Computed values

Bi3AsS3Te3 [Pm] | r2SCAN+D3(BJ) | mean atomic volume: 29.0 Å³/atom
BaTiNb2O8 [P-3m1], -3% uniaxial strain along [11-20] | r2SCAN | lowest zone-centre optic mode frequency (negative when imaginary): -29.12 cm⁻¹ | mean high-frequency relative permittivity: 3.903 | directionally averaged long-wavelength refractive index: 1.976
Al2B2SbAs3 [Cm] | MACE-MPA-0 (machine-learned potential) (remark: without LO-TO splitting) | highest-frequency Γ mode without LO–TO splitting: 418 cm⁻¹
ordered Sn0.5Ge0.25Si0.25 [P3m1], under biaxial strain of +1.5% in the (11-20) plane | rSCAN | calculated band gap: 0.00 eV
CaIrAs [P-6m2] | PBEsol | density of electronic states g(E) within roughly 0.2 eV on either side of the Fermi level: 0.628 states/eV per atom | average band velocity magnitude at E_F: 5.226 10⁵ m/s | orientationally averaged unscreened plasma frequency: 5.660 eV | ab-plane unscreened plasma frequency: 6.657 eV | bare c-axis plasma frequency ω_p,c: 2.729 eV | orientation-averaged ρλ product: 10.32 10⁻¹⁶ Ω m²
SrPb2O2F2 [C2/m] | rVV10 | lowest zone-centre optic mode frequency (negative when imaginary): 35.27 cm⁻¹
SrMg2ZnGa [I4mm] | r2SCAN | mass density: 3.740 g/cc | average nearest-neighbor distance ⟨d_NN⟩: 2.809 angstrom | a-axis lattice constant: 4.544 angstrom | lattice parameter c: 11.67 angstrom | mean distance d_avg of the 5 nearest atoms from the Zn site: 2.767 angstrom
HfSn2SiO8 [I-4m2] | PBEsol (remark: doubtful) | birefringence Δn (n_e − n_o): 0.096
Cu2ZnI4 [I-42m], +2% uniaxial strain along [100] | r2SCAN (remark: without LO-TO splitting) | highest-frequency Γ mode without LO–TO splitting: 172 cm⁻¹
MgHf2Sn [P4/mmm] | r2SCAN | mean atomic volume: 21.1 Å³/atom
TaAu3 [P-6m2] | LDA | density of electronic states g(E) within roughly 0.2 eV on either side of the Fermi level: 0.460 states/eV per atom | average band velocity magnitude at E_F: 6.076 10⁵ m/s
ZrSSe [P-3m1] | RPA@r2SCAN | enthalpy of formation: -1.66 eV atom⁻¹
RbScZnBr3Cl3 [P1] | r2SCAN | mean atomic volume: 31.7 Å³/atom
ordered Ga0.8Al0.2Sb [I-4] | r2SCAN | m_e*: 0.04 m_e
MnP-type tungsten phosphide, under biaxial strain of +4.5% in the (001) plane | PET-OMAD-S (machine-learned potential) | mean atomic volume: 15.0 Å³/atom [measured: unstrained WP (Pnma): volume = 14.39 Å³/atom (diffraction)]
Zr2TiRh9 [P-3m1] | PBEsol | K_0: 245 GPa
RbNa2CuO2 [Pnnm] | r2SCAN | m_e*: 0.83 m_e
KAgC2 [P4/mmm] | PET-OMat-S (machine-learned potential) | lowest zone-centre optic mode frequency (negative when imaginary): 69.06 cm⁻¹
ordered Li0.5Na0.5NbO3 [Pmm2] | PBEsol | a-axis lattice constant: 3.909 angstrom | cell parameter along the b axis: 7.833 angstrom | lattice parameter c: 4.047 angstrom | mass density: 4.178 g/cc | average nearest-neighbor distance ⟨d_NN⟩: 1.974 angstrom
ordered K0.25Na0.75CN [Pm] | MGGAC (remark: doubtful) | m_e*: 1.88 m_e
B4N2PAs [P3m1], sheared by +0.75% between the [11-20] and [0001] axes | PBEsol | lowest zone-centre optic mode frequency (negative when imaginary): 127.0 cm⁻¹
ZrPt2SSe5 [P3m1] | PBEsol (remark: doubtful: it includes the strain energy of another functional's geometry) | enthalpy of formation: -0.71 eV atom⁻¹
NbZr4TiN6 [P4mm] | r2SCAN+D3(BJ)-ATM | mean atomic volume: 11.4 Å³/atom
Hf2S (dihafnium sulfide) [P63/mmc] | r2SCAN | a-axis lattice constant: 3.382 angstrom | lattice parameter c: 11.74 angstrom | mass density: 11.11 g/cc | average nearest-neighbor distance ⟨d_NN⟩: 2.627 angstrom | shortest S–neighbor distance in the first coordination shell: 2.627 angstrom | longest S–neighbour distance in the first coordination sphere: 2.627 angstrom [measured: a = 3.374, c = 11.788 Å (hexagonal), density = 11 g/cm³ (x-ray)]